DFT results

Calculations on Ti2VB2C2 (space group R3m) with r²SCAN yield a volume per atom of 9.1 Å^3/atom. Calculations on La2ZrS5 (space group No. 62) with r²SCAN yield a volume per atom of 22.2 Å^3/atom. Experiment gives La2ZrS5 (Pnma) a volume of 21.71 Å³/atom (100 K, diffraction). Calculations on AuO2 (space group No. 136) with r²SCAN yield a volume per atom of 11.8 Å^3/atom. Calculations on CdZnP2O7 (space group No. 5) with r²SCAN yield a volume per atom of 11.4 Å^3/atom. Calculations on MgAl4As4 (space group P-3m1) with r²SCAN yield a volume per atom of 22.1 Å^3/atom. Calculations on Ag3PS4 (space group No. 31) with r²SCAN yield a volume per atom of 21.5 Å^3/atom. Experiment gives it a volume of 21.32 Å³/atom (diffraction). Calculations on α-WB (space group No. 141) with r²SCAN yield a volume per atom of 10.3 Å^3/atom. In the lab, it shows a volume of 10.27 Å³/atom (diffraction). With r²SCAN, we obtain for SrGaO(BO3) (space group No. 56) a volume per atom of 14.2 Å^3/atom. As measured, SrGaO(BO3) (Pccn) has a volume of 14.18 Å³/atom (diffraction). With GGA-PBE, we obtain for NaCuSe (space group No. 129) a volume per atom of 19.3 Å^3/atom. In experiments on NaCuSe (P4/nmm), the volume is 19.11 Å³/atom (diffraction). With r²SCAN, we obtain for BaRh2Si2 (space group No. 139) a volume per atom of 20.6 Å^3/atom. Calculations on La3ThPO5 (space group No. 156) with GGA-PBE yield a volume per atom of 18.2 Å^3/atom. With r2SCAN+rVV10, we obtain for CePH (space group No. 194) a volume per atom of 16.1 Å^3/atom. Calculations on Rh2GaSi (space group No. 11) with r²SCAN yield a volume per atom of 14.1 Å^3/atom. With r²SCAN, we obtain for Li4O(OH)2 (space group I4/mmm) a volume per atom of 8.3 Å^3/atom. With r2SCAN+rVV10, we obtain for beta-MoB2 (space group No. 166) a volume per atom of 9.1 Å^3/atom. Experimentally, MoB2 (P6/mmm) has a volume of 8.36 Å³/atom (diffraction). With r2SCAN+rVV10, we obtain for Pd2Pt7Sb2Te6 (space group Cm) a volume per atom of 22.2 Å^3/atom. With r2SCAN+rVV10, we obtain for Li13Ta4O16F (space group I4/m) a volume per atom of 8.8 Å^3/atom. Calculations on B2 NbRu with r²SCAN yield a volume per atom of 15.8 Å^3/atom. In the lab, NbRu (Pm-3m) shows a volume of 16.14 Å³/atom (diffraction). Calculations on Ta2AsSe2 (space group No. 160) with r2SCAN+D4 yield a volume per atom of 20.2 Å^3/atom. With r²SCAN, we obtain for Y2MgGe2 (space group No. 127) a volume per atom of 22.4 Å^3/atom. With r²SCAN, we obtain for RbSrPd4 (space group No. 216) a volume per atom of 20.5 Å^3/atom. With r²SCAN, we obtain for Tb2Ni2Ir2As3 (space group I-4m2) a volume per atom of 17.3 Å^3/atom. Calculations on Al2GeSiSe6 (space group No. 1) with r2SCAN+rVV10 yield a volume per atom of 26.8 Å^3/atom. Calculations on TlYTe2 (space group No. 166) with r2SCAN+rVV10 yield a volume per atom of 34.3 Å^3/atom.